Calculated properties

DFT (LDA) run on CaCoNiAs2 in I-4m2, No. 119, +1% (110) biaxial strain finished: net magnetic moment = 0.1 μB/atom
revPBE run on RhCo4Ag in P-6, +4.5% biaxial strain in the (10-10) plane finished: net magnetic moment = 1.4 μB/atom
DFT-PBEsol run on VNbO4 in Cmmm, No. 65, +1.6% biaxial strain in (001), no Poisson relaxation finished: net magnetic moment = 0.3 μB/atom
revPBE run on NaVO2 in C2/m, +2.4% biaxial strain in the (100) plane finished: net magnetic moment = 0.0 μB/atom
PBE+U run on cubic perovskite KNiF3 in Pm-3m finished: net magnetic moment = 0.0 μB/atom
DFT (r2SCAN) run on rocksalt iron(II) oxide, starting from the I4/mmm structure finished: net magnetic moment = 2.0 μB/atom
DFT-PBE run on FeCoB in Ima2, No. 46 finished: net magnetic moment = 1.0 μB/atom
PBE+U run on TlV3O8 in P21/m, No. 11 finished: net magnetic moment = 0.0 μB/atom
DFT-PBE run on CrFeCo4Ge2 in R-3m, No. 166 finished: net magnetic moment = 1.2 μB/atom
DFT-PBE run on L10 NiPt in P4/mmm finished: net magnetic moment = 0.5 μB/atom; vs measured: Ni0.5Pt0.5 (alloy, Fm-3m): saturation moment per atom 0.22 μB (average moment per atom)
DFT-PBEsol run on cubic perovskite strontium cobaltite in Pm-3m, No. 221 finished: net magnetic moment = 0.5 μB/atom; vs measured: saturation moment per atom 0.5 μB (cubic perovskite)
DFT-PBE run on Co2TaO4 in Imma, No. 74 finished: net magnetic moment = 0.7 μB/atom